Calculated properties

Calculations on WRuCoPd in Pmmm with HSE yield a computed band gap of 0.0 eV.

With GW (G0W0 from r2SCAN), we obtain for Br4 F4 Pb3 Sn1 in Cm (+1.6% [010] uniaxial strain) a computed band gap of 3.7 eV.

Calculations on Ba1 C1 N2 in R-3m with HSE yield a computed band gap of 4.0 eV.

Calculations on Li3 Te1 in Pm-3m (with the lattice vectors of Ag3Te) with GGA-PBEsol yield a computed band gap of 0.0 eV.

With HSE, we obtain for Ge1 Sc2 Te4 in R3m a computed band gap of 0.0 eV.

Calculations on Ge3 Se2 Si1 Te2 Zr4 in Fmm2 with HSE yield a computed band gap of 0.0 eV.

With r²SCAN, we obtain for Ag1 Ga1 S2 in P3m1 a computed band gap of 1.2 eV. Experimentally, Ag1 Ga1 S2 (chalcopyrite, I-42d) has a band gap of 2.75 eV.

Calculations on C1 Si7 in Pmm2 with TASK yield a computed band gap of 0.0 eV.

With LDA, we obtain for Hf1 La1 O1 Y2 in P4/mmm a computed band gap of 0.0 eV.

Calculations on zinc-blende BeS (+2% (111) biaxial strain, out-of-plane dimension fixed) with GAM yield a computed band gap of 3.7 eV. Experiment gives unstrained BeS (F-43m) a band gap of 5.5 eV.

With LDA, we obtain for Ag2 Ga2 S3 Te1 in C2 ((001) in-plane biaxial strain of -1.5%) a computed band gap of 0.7 eV.

With optB86b-vdW, we obtain for Bi4 O4 Te3 in Amm2 a computed band gap of 0.0 eV.

With LDA, we obtain for Ba1 La1 Sb2 Zn2 in P-3m1 a computed band gap of 0.0 eV.

Calculations on Hf1 Ir1 Rh1 Sn1 in I-4m2 with GGA-PBEsol yield a computed band gap of 0.0 eV.

With HSE06+D3(BJ), we obtain for ε-InSe in P-6m2 a computed band gap of 1.2 eV. When InSe (P-6m2) is measured, the band gap is 1.31 eV (4 K, near-band-edge photoluminescence peak).

Calculations on Mo3 S3 Se2 Te1 in Cm (+1.5% (001) biaxial strain, out-of-plane dimension fixed) with LDA yield a computed band gap of 0.7 eV.